Formula & Space group & Method & Remark & Result & measured \\
\hline
Au$_2$TeBr$_6$ & No. 148 & HSE06 & - & calculated min. direct gap 2.33 eV & - \\
SnOF$_2$ & No. 15 & HSE06 & - & calculated min. direct gap 3.98 eV; calculated band-gap energy (incl. SOC) 3.65 eV & - \\
CaScGaO$_4$ (calcium scandium gallium oxide) & No. 62 & HSE06 & - & calculated min. direct gap 5.27 eV & - \\
TiB$_4$O$_2$N$_4$ & No. 2 & r2SCANh & - & calculated min. direct gap 1.83 eV; volumetric mass density 2.61 g/cc; decomposition energy ΔE$_d$ (compound minus competing phases) 39 meV per atom & - \\
Pr$_2$GaIrO$_6$ (praseodymium gallium iridium oxide) & No. 14 & HSE06 & 4f levels left out & calculated min. direct gap 3.20 eV; calculated band-gap energy (incl. SOC) 3.02 eV & - \\
ZnSnAs$_2$ (zinc tin arsenide) & No. 115 & HSE06 & - & calculated min. direct gap 0.53 eV & ZnSnAs2 (I-42d): band gap = 0.75 eV \\
CuMg$_4$O$_5$ (copper magnesium oxide) & No. 5 & r2SCAN+U & - & calculated min. direct gap 1.83 eV & - \\
Hg2Zn2TeSe3 & C2 & HSE06 & - & calculated min. direct gap 0.93 eV; calculated band-gap energy (incl. SOC) 0.78 eV & - \\
La2RhTaO7 & Imma & HSE06 & - & calculated min. direct gap 2.66 eV & - \\
theta-Al$_2$O$_3$ & - & HSE06 & - & calculated min. direct gap 6.91 eV; volumetric mass density 3.62 g/cc; decomposition energy ΔE$_d$ (compound minus competing phases) 21 meV per atom & density = 3.56 g/cm³ (θ, monoclinic); Al2O3 (R-3c): band gap = 9.0 eV \\
Ni$_6$TiO$_8$ (nickel titanium oxide) & No. 63 & HSE06 & - & calculated min. direct gap 4.24 eV; volumetric mass density 6.04 g/cc; decomposition energy ΔE$_d$ (compound minus competing phases) 37 meV per atom & - \\
Na$_3$In$_2$AlTe$_6$ (sodium indium aluminum telluride) & No. 122 & HSE06 & - & calculated min. direct gap 2.38 eV; calculated band-gap energy (incl. SOC) 2.18 eV & - \\
V$_2$O$_5$ (vanadium oxide) & No. 129 & r2SCAN+U+rVV10 & - & calculated min. direct gap 1.39 eV & V2O5 (Pmmn): smallest direct gap = 2.3 eV (powder, diffuse reflectance) \\
ordered LiMg$_{0.25}$Zn$_{0.75}$N & No. 215 & HSE06 & - & calculated min. direct gap 2.39 eV & - \\
Bi$_2$S$_4$O$_{11}$ & No. 9 & HSE06 & - & calculated min. direct gap 4.88 eV; calculated band-gap energy (incl. SOC) 3.76 eV & - \\
ordered HgIn$_2$SnSe$_{0.5}$S$_{5.5}$ & No. 12 & HSE06 & - & calculated min. direct gap 1.67 eV & - \\